First-principles data

[PBEsol] intermetallic Sn3Ga (space group Pm-3m, no. 221) (remark: doubtful): Fermi-surface average of v_F = 9.220 10⁵ m/s
[PBEsol+SOC] intermetallic CaMg6Pr (space group P-6m2, no. 187): magnetic moment per atom = 0.34 μB/atom
[r2SCAN] monoclinic Ba2BiTaO6: conduction-band effective mass = 0.50 m0
[HSE06] 2H-YCuO2 (space group P63/mmc), -1.5% biaxial strain in the (0001) plane: lattice parameter a = 3.469 angstrom, lattice constant c = 11.51 angstrom, theoretical density = 5.105 g cm⁻³, avg. NN distance r_NN = 1.936 angstrom, smallest first-neighbour distance of copper = 1.827 angstrom, distance from Cu to its farthest first-shell neighbor = 1.827 angstrom [experimental value: unstrained YCuO2 (P63/mmc): a = 3.522, c = 11.42 Å (powder)]
[MACE-MPA-0 (machine-learned potential)] NaO2Br (space group C2/c, no. 15): atomic volume = 16.8 Å³ per atom
[MEAM (force field)] Pt2Al (space group Pnma), +0.5% biaxial strain in the (100) plane: E(ε) − E(0) = 0.760 meV atom⁻¹, average of the two in-plane principal stresses (tension taken as positive) = 1.726 GPa
[r2SCAN] Y3MoO6 (space group R-3), +1% biaxial strain in the (10-10) plane (remark: doubtful: a missing or small moment may come from starting with too little spin, or none): density of electronic states g(E) within roughly 0.4 eV on either side of the Fermi level = 0.543 states/eV per atom, E(ε) − E(0) = -0.414 meV atom⁻¹, average of the two in-plane principal stresses (tension taken as positive) = 0.545 GPa
[r2SCAN] intermetallic TiCu6Al (space group Pmm2, no. 25): density of electronic states g(E) within roughly 0.2 eV on either side of the Fermi level = 0.423 states/eV per atom